Calculated properties

Compound; Symmetry; System; Method; Remark; Result; lab value
RbSn2AsBr2; P-6m2; -; HSE06 hybrid DFT; doubtful: the step to a band edge, which was taken from another method's bands, may not hold here; calculated band gap Eg 0.00 eV; -
Ru2IrNi2Al5; P4mm; -; MACE-MPA-0 (machine-learned potential); -; incompressibility 194 GPa; -
In3Ga2AlN6; Cm; -; MACE-MPA-0 (machine-learned potential); -; "polycrystalline shear modulus in the Voigt-Reuss-Hill approximation 66.10 GPa; VRH-averaged elastic modulus E 168.8 GPa"; -
WVO4; Cmmm; [010] axis strained uniaxially by -0.5%; GGA-PBE; -; magnetic moment per atom 0.35 μ_B/atom; -
W3Al; Pm-3n; -; r2SCAN meta-GGA; -; incompressibility 268 GPa; -
Co3Cu; P-3m1; biaxial ε∥ = -1.5%, (11-20) plane; PET-OMat-S (machine-learned potential); -; "energy relative to the unstrained structure 4.710 meV per atom; half-trace of the in-plane stress tensor (compression negative) -4.524 GPa"; -
MgSn5O6; P4mm; biaxial ε∥ = +1.2%, (001) plane; PBE+D3(BJ); -; "a-axis length 3.910 Å; lattice constant c 13.76 Å; theoretical density 5.635 g/cm3; mean nearest-neighbour (NN) spacing 2.190 Å; minimum first-shell distance around Sn 2.240 Å; longest Sn–neighbour distance in the first coordination sphere 2.277 Å"; -
ordered Mg0.25Hg0.25Zn0.5S; P3m1; +2.4% equibiaxial strain in (0001), other strain components zero; HSE06@PBE; -; calculated band gap Eg 1.79 eV; -
MnFePtPd; Cmmm; biaxial ε∥ = -1%, (001) plane; GGA-PBEsol; -; atomic volume 13.6 Å^3/atom; -
ordered Ga0.25Al0.75N; Pm; -; r2SCAN meta-GGA; -; electron effective mass m* 0.29 m₀; -
Mg; Fm-3m; -; DFT-LDA; -; "vt (polycrystal) 3.147 km/s; θD from elastic constants 375.8 K"; "Mg (P63/mmc): transverse speed of sound 3170 m/s; Mg (hcp, P63/mmc): Debye temperature 396 K (0 K, calorimetric)"
LaAgTi2O6; P4/mmm; +2.4% biaxial strain in the (001) plane; GGA-PBEsol; -; electron effective mass m* 0.64 m₀; -
ordered SrZr0.5Ti0.5O3; Amm2; under 4 GPa; GGA-PBEsol; -; atomic volume 12.8 Å^3/atom; -
lithium orthothiophosphate; I-42m; [110] axis strained uniaxially by +2%; PET-OMat-S (machine-learned potential); -; atomic volume 19.9 Å^3/atom; -
CoAg; P-6m2; -; GGA-PBE; -; frequency of the lowest Γ-point optical mode (negative values denote imaginary frequencies) 88.15 cm^-1; -
CSi3; P-4m2; under 6 GPa; DFT-LDA; -; atomic volume 13.9 Å^3/atom; -
SnGeO4; P2/c; -1% biaxial strain in the (001) plane; WC; -; atomic volume 10.7 Å^3/atom; -
Li2ClF; P4/mmm; -; PET-OMAD-S (machine-learned potential); -; atomic volume 12.7 Å^3/atom; -
MgZnPI; -; sheet; DFT-LDA; doubtful; electron affinity χ 2.49 eV; -
AuAlSb4O12; P2/m; +1.6% biaxial strain in the (010) plane; GGA-PBE; -; "energy relative to the unstrained structure 3.139 meV per atom; half-trace of the in-plane stress tensor (compression negative) 2.478 GPa"; -
MoMnN; F222; -; GGA-PBE; -; magnetic moment per atom 0.68 μ_B/atom; -
MgCu2-type ZrZn2; -; under 2.5 GPa; MACE-MPA-0 (machine-learned potential); without LO-TO splitting; top zone-centre optical mode 215 cm^-1; -
Rb3BrI2; P4/mmm; -; GGA-PBEsol; -; static εr 8.4; -
Sr3AsCl3; Pm-3m; lattice parameters set to Sr3PCl3 values; GGA-PBEsol; -; direction-averaged hole mass mh (harmonic mean) 0.343 m₀; -
Sr2ScNbO6; P4/mmm; -; GGA-PBE; -; electron effective mass m* 0.66 m₀; -
Mg3PAs; Pmm2; biaxial ε∥ = -1.5%, (010) plane; GGA-PBEsol; -; "longest As–neighbour distance in the first coordination sphere 2.693 Å; lattice strain perpendicular to the (010) planes 0.829 %"; -
LaAgZn; P-6m2; -; PET-OMat-S (machine-learned potential); -; formation energy -0.35 eV/atom; -
alpha-stannous oxide; P4/nmm; -; rev-vdW-DF2; -; incompressibility 39 GPa; bulk modulus 35 GPa (powder, energy-dispersive X-ray diffraction under pressure)
GaAl2AsSb2; P3m1; biaxial ε∥ = +2%, (11-20) plane; GGA-PBE; -; calculated band gap Eg 0.00 eV; -
Fe5Pt2Ni3; P4/mmm; +1% biaxial strain in the (001) plane; WC; -; calculated band gap Eg 0.00 eV; -
K4ZnP2; C2221; biaxial ε∥ = +4.5%, (001) plane; DFT-LDA; -; calculated minimum vertical band gap 1.074 eV; -
ordered Mg0.5Zn0.5GeO3; R3; -; SevenNet-l3i5 (machine-learned potential); -; "polycrystalline shear modulus in the Voigt-Reuss-Hill approximation 70.57 GPa; VRH-averaged elastic modulus E 184.7 GPa; c11 316.5 GPa; c12 133.6 GPa; c13 78.63 GPa; c33 254.7 GPa"; -